Simulation summary

We ran PBEsol+DMFT on the cobalt monogermanide(001) surface (Pnma) (9.1 Å thick layer) and found that its calculated electronic band gap is 0.00 eV. Experiment gives bulk CoGe (P213) a band gap of 0 eV (metallic, no gap).

When a two-dimensional crystal of ordered Sn0.5Ge0.5Se (P21/c) (1-layer slab) is calculated with HISS, the calculated electronic band gap is 1.96 eV.

We ran r²SCAN+rVV10 on BaCaPb (P4/nmm) and found that its calculated electronic band gap is 0.40 eV.

We ran HSE06 on the Cu3Sn(10-10) surface (P63/mmc) (14.3 Å thick layer) and found that its calculated electronic band gap is 0.00 eV. Experimentally, bulk Cu3Sn (phase not stated) has a band gap of 0 eV (a metal, no gap).

We ran LDA on the Ga2AlP2Sb(100) surface (Imm2) (8.0 Å thick layer) and found that its calculated electronic band gap is 1.08 eV.

We ran r²SCAN+rVV10 on the ReCr2O6(100) surface (P42/mnm) (6.7 Å thick layer) and found that its calculated electronic band gap is 0.00 eV.

When the ordered BaSe0.5Te0.5(010) surface (Pmmn) (10.2 Å thick layer) is calculated with HSE06, the calculated electronic band gap is 2.45 eV.

We ran N12 on hexagonal perovskite Ba5Nb4O15 and found that its calculated electronic band gap is 2.85 eV. In experiments on it, the band gap is 3.8 eV.